{"compound": "Rb2K2IrO4", "space_group": "C2/m, No. 12", "method": "r2SCAN shifted to the HSE06 gap", "RI (long-wavelength limit)": 1.87, "electronic part of the relative permittivity (εel)": 3.48, "refractive index at a wavelength of 589 nm": 1.95, "long-wavelength birefringence": 0.258, "birefringence Δn at 589 nm": 0.312, "direct absorption onset at α = 1 μm⁻¹ [eV]": 2.38}
{"compound": "ZnGa7Al4", "space_group": "P-1, No. 2", "method": "r2SCAN meta-GGA", "average QTAIM atomic volume of Zn [Å^3]": 15.5, "average QTAIM atomic volume of Ga [Å^3]": 18.3, "average QTAIM atomic volume of Al [Å^3]": 14.1}
{"compound": "BaAg2F5", "space_group": "C2/m, No. 12", "method": "r2SCAN+rVV10", "average QTAIM atomic volume of Ag [Å^3]": 15.8, "average QTAIM atomic volume of Ba [Å^3]": 23.4, "average QTAIM atomic volume of F [Å^3]": 12.7}
{"compound": "CaYNi4In2", "space_group": "Pmm2, No. 25", "method": "r2SCAN meta-GGA", "450 nm reflectance [%]": 52, "550 nm reflectance [%]": 56, "633 nm reflectance [%]": 60, "650 nm reflectance [%]": 59}
{"compound": "AgCu2SiF8", "space_group": "P-1, No. 2", "method": "r2SCAN meta-GGA", "energy above the ground-state hull [meV per atom]": 78, "cohesive energy of the solid [eV/atom]": 4.11, "mass per unit volume [g/cm3]": 4.68}
{"compound": "La4P3F", "space_group": "Cmmm, No. 65", "method": "r2SCAN+rVV10", "DOS at the Fermi level [per eV per atom]": 0.39}
{"compound": "TiPdZn6", "space_group": "Amm2, No. 38", "method": "r2SCAN meta-GGA", "logarithmic volume derivative of the magnetic moment": 3.83, "bulk modulus [GPa]": 112}
{"compound": "Y3RhSi3", "space_group": "C2/m", "method": "HSE06 hybrid DFT", "calculated VBM–CBM gap [eV]": 0.00}
{"compound": "Heusler Rh2MnGe", "space_group": "Fm-3m", "method": "r2SCAN meta-GGA", "plasma frequency ωp [eV]": 4.70, "square root of the mean-square Fermi velocity [×10⁵ m/s]": 6.51, "electrical resistivity times electron MFP [×10⁻¹⁶ Ω m²]": 15.5, "spin polarisation of the current [%]": 91}
{"compound": "ScHf3N4", "space_group": "Pm-3m, No. 221", "method": "r2SCAN meta-GGA", "real part of the dielectric function at 633 nm": -12, "dielectric loss factor ε″ at 633 nm wavelength": 1.2}
{"compound": "BaZn2V2O8", "space_group": "R-3, No. 148", "method": "r2SCAN meta-GGA", "O 2p electron count per atom (filled states)": 5.0, "normalized first moment of the occupied O 2p projected density of states about the VBM [eV]": -2.40}
{"compound": "PdGa5", "space_group": "I4/mcm, No. 140", "method": "r2SCAN meta-GGA", "remark": "metallic, and in good metals electrons carry most of the heat", "electronic thermal conductivity κe at room temperature estimated using the Wiedemann-Franz law [W/m·K]": 33, "Pugh ratio (K/G)": 1.98, "longitudinal sound velocity [km s⁻¹]": 4.44, "transverse acoustic velocity [km s⁻¹]": 2.44, "average sound velocity [km s⁻¹]": 2.72, "θ_Debye [K]": 315, "minimum phonon thermal conductivity [W/m·K]": 0.78, "lab value": "Debye temperature 304 K (single crystal, calorimetric, T³ term of normal-state heat capacity)"}